Computed values

KRbPdH2 (No. 63)
functional: r2SCAN
density: 3.488 g/cm³
mean distance to the nearest neighbour: 2.163 Å
lattice constant a: 5.962 Å
lattice constant b: 12.52 Å
lattice constant c: 5.943 Å
mean distance from Rb to its 5 nearest neighbours: 2.966 Å

Pb2SnSTe2 (P3m1), -0.8% biaxial strain in the (0001) plane
functional: HSE06
calculated band gap: 0.61 eV

In3AlSb3As (Cm)
functional: HISS
calculated band gap: 1.10 eV

NbRuP (No. 216)
functional: PBEsol on HSE06 bands + SOC
electron mobility at 300 K (mean over directions): 676.5 cm²/(V s)
hole mobility at 300 K (mean over directions): 162.5 cm²/(V s)

Ag2CdSnSe3S (Pm)
functional: HISS
electron effective mass: 0.16 electron masses

FeSbO4 (No. 65)
functional: r2SCAN+rVV10
volume: 11.0 Å³ per atom

NaCuC2 (P4/mmm), +1% uniaxial strain along [100]
functional: rev-vdW-DF2
calculated band gap: 1.02 eV

MgZnTe2 (I-42d), +1% biaxial strain in the (110) plane
functional: HSE06
remark: without LO-TO splitting
highest zone-center phonon: 257 cm⁻¹

IrPSe (No. 198)
functional: PET-OMat-S (machine-learned potential)
formation energy: -0.64 eV per atom

MnSnF6 (No. 2)
functional: r2SCAN
remark: not the ground state
calculated band gap: 2.02 eV

CaLa2CrO6 (R-3)
functional: PBEsol
lowest optical phonon at the zone centre (negative if imaginary): 87.35 cm⁻¹

AlTe (No. 166)
functional: LDA
remark: without LO-TO splitting
highest zone-center phonon: 439 cm⁻¹

MgScZnSn (No. 216)
functional: r2SCAN+rVV10
volume: 20.2 Å³ per atom

Zn2OS (No. 8)
functional: r2SCAN+D3(BJ)-ATM
formation energy: -1.26 eV per atom

Hf2IClBr4 (No. 6)
functional: rVV10
bulk modulus: 18 GPa

AgAlSTe (Cc)
functional: optB86b-vdW
formation energy: -0.56 eV per atom

cubic spinel CdIn2O4, +2.4% biaxial strain in the (111) plane
functional: HSE06
lattice constant a: 9.277 Å
density: 6.765 g/cm³
mean distance to the nearest neighbour: 2.197 Å
shortest distance from Cd to its first shell of neighbours: 2.202 Å
longest distance from Cd to its first shell of neighbours: 2.237 Å
strain normal to the (111) plane: -2.022 %
experiment: unstrained CdIn2O4 (spinel, Fd-3m): a = 9.167 Å, density = 6.92 g/cm³ (powder)

Ba2Tl2O5 (Ima2)
functional: HSE06
volume: 18.1 Å³ per atom
experiment: Ba2Tl2O5 (Pnma): volume = 18.17 Å³/atom (diffraction)

LaPdMnGe2 (No. 119), +2% biaxial strain in the (110) plane, other dimensions held
functional: PBEsol
density of states within about 0.2 eV of the Fermi level: 0.500 states/eV per atom
spin polarisation near the Fermi level: -0.70 %
largest spin moment on one atom: 3.470 μB
energy relative to the unstrained cell: 10.71 meV/atom
mean in-plane stress, positive in tension: 4.367 GPa

MgAu3B (No. 221)
functional: LAK
formation energy: 0.10 eV per atom

YAlPAs (No. 160)
functional: r2SCAN+D3(BJ)-ATM
lowest optical phonon at the zone centre (negative if imaginary): -26.64 cm⁻¹
mean electronic relative permittivity: 7.922
long-wavelength refractive index (mean over directions): 2.815

FeTeSe (No. 31)
functional: r2SCAN
calculated smallest direct gap: 0.986 eV

Cs2CdGeS4 (I-4)
functional: r2SCAN
remark: without LO-TO splitting
highest zone-center phonon: 373 cm⁻¹

Ni3PdTl8 (No. 221)
functional: WC
remark: doubtful
density of states within about 0.4 eV of the Fermi level: 0.536 states/eV per atom

Pb3CdSe2Te2 (No. 160)
functional: rSCAN
remark: doubtful: it includes the strain energy of another functional's geometry
formation energy: -0.55 eV per atom

AlSb (No. 194)
functional: r2SCAN+D3(BJ)
remark: doubtful: it includes the strain energy of another functional's geometry
formation energy: 0.01 eV per atom
experiment: AlSb (F-43m): formation enthalpy = -50.4 kJ/mol (298 K)

PbZn3Se4 (R3m)
functional: PET-MAD-S 1.6+D3(BJ) (machine-learned potential)
formation energy: -0.71 eV per atom

AlTaO4 (C2/m)
functional: PBEsol
formation energy: -3.00 eV per atom

La2Zr2BiPb (No. 74)
functional: rev-vdW-DF2
density of states within about 0.4 eV of the Fermi level: 1.112 states/eV per atom

Be2PbS3 (No. 164)
functional: r2SCAN+D3(BJ)
volume: 16.1 Å³ per atom

IrPt3 (No. 123)
functional: LDA
volume: 14.5 Å³ per atom

luzonite-type In0.25Ga0.75P
functional: PBEsol0
calculated smallest direct gap: 2.707 eV